DFT results

RbAg2AuS2 (space group C2/m) by SevenNet-l3i5 (machine-learned potential) -> volume per atom 32.5 A^3/atom
tetragonal AuBa2CaSr (space group P4/mmm) by r2SCAN -> volume per atom 49.9 A^3/atom
cubic Nb3Se (space group Pm-3n) by HSE03 -> computed band gap 0.00 eV
hexagonal OV (space group P-62m) by MS2 -> computed band gap 0.00 eV
L12 Au3Cu, uniaxial strain ε = -1.5% along [111] by HSE06 -> computed band gap 0.00 eV [experiment: unstrained Au3Cu (ordered L1_2, Pm-3m): band gap = 0 eV (metallic, no gap)]
gahnite (Al2O4Zn), uniaxial [111] strain of -2.25%, laterally clamped by DD-PBE0 -> computed Eg (direct) 7.446 eV
monoclinic BiGaS3 (space group P21/m) by mTASK -> harmonic average of the effective mass of holes over crystal directions 1.765 m_e
tetragonal CaCu2SiTe4 (space group I-42m) by HSE06 (remark: without LO-TO splitting) -> maximum zone-center phonon frequency (no LO-TO splitting) 369 cm⁻¹
tetragonal AlSiY (space group P4/nmm) by LDA -> computed band gap 0.00 eV
trigonal Cd4Hg2SeTe5 (space group P3m1) by Stillinger-Weber (force field) -> bulk modulus B0 44 GPa
hexagonal NiScSn (space group P63mc) by r2SCAN -> density of states within about 0.2 eV of the Fermi energy 0.697 states/eV per atom, Drude ħω_p (rms average over x, y and z) 4.045 eV, intraband plasma frequency ωp (E ∥ ab) 3.792 eV, free-carrier plasma energy in the c direction 4.509 eV, bulk resistivity × MFP, directional mean 12.25 10⁻¹⁶ Ω m², basal-plane ρλ 14.88 10⁻¹⁶ Ω m²
rhombohedral CN5Ta6 (space group R32) by PBEsol -> formation energy from the elements -1.18 eV atom⁻¹
tetragonal Ag2MgS4Sn (space group P-42m) by HSE06 -> volume per atom 24.1 A^3/atom
GeSi3 (space group Pmmn), +3% biaxial strain in the (001) plane, other dimensions held by HSE06 -> computed Eg (direct) 1.108 eV
rhombohedral AgF6Sb (space group R-3) by PBEsol+D3(BJ) -> volume per atom 13.9 A^3/atom [experiment: AgF6Sb (Ia-3): volume = 14.93 Å³/atom (diffraction)]
BaAl2AuZn (space group I4mm) by PET-MAD-S 1.6 (machine-learned potential) -> formation energy from the elements -0.49 eV atom⁻¹